Computed values

Os7Si3B5 (P-62m, hexagonal) / r2SCAN / volume per atom: 11.2 Å3/atom
double perovskite Ca2MnReO6 / r²SCAN+rVV10 / volume per atom: 11.5 Å3/atom
Rb2FeAuF6 (Fm-3m, cubic) / r²SCAN+U / volume per atom: 16.7 Å3/atom
LiIrSiO4 (P4122, tetragonal) / r2SCAN / volume per atom: 9.9 Å3/atom
LaBi2O4Cl (P4/mmm, tetragonal) / HSE06+D3 / volume per atom: 17.0 Å3/atom
Na2Cu5S5 (P3m1) / r2SCAN / volume per atom: 17.3 Å3/atom
CdC2O4 (I41/amd, tetragonal) / r²SCAN+rVV10 / volume per atom: 11.7 Å3/atom [experiment: CdC2O4 (P21/c): volume 11.66 Å³/atom (293 K, diffraction)]
AcGaN (C2/m, monoclinic) / r²SCAN+rVV10 / volume per atom: 20.8 Å3/atom
CdS2O7 (P21/c) / r2SCAN / volume per atom: 15.2 Å3/atom
Tl6Mo2O9 (Fm-3m, cubic), spin-paired calculation / r2SCAN / volume per atom: 21.9 Å3/atom
LuAuSe2 (P2/c, monoclinic) / r²SCAN+rVV10 / volume per atom: 24.9 Å3/atom
LuAgO2 (P63/mmc, hexagonal) / r²SCANh / volume per atom: 15.6 Å3/atom
TiMo (Pm-3m, cubic) / r²SCAN+rVV10 / volume per atom: 15.6 Å3/atom
Sr2Bi5O8Cl3 (P4/mmm, tetragonal) / r²SCAN+rVV10 / volume per atom: 18.4 Å3/atom
NiPtS2 (Pmmm) / r²SCAN+rVV10 / volume per atom: 16.9 Å3/atom
Li2Mg5Ge3 (P3m1, trigonal) / r2SCAN / volume per atom: 19.5 Å3/atom